Simulation summary

* Cu3N (Pm-3m): rev-vdW-DF2 (remark: without LO-TO splitting) top optical phonon 645 cm⁻¹ [measured: Cu3N (cubic anti-ReO3, Pm-3m): highest zone-centre phonon = 629.1 cm⁻¹ (film, FTIR reflectivity and transmissivity)]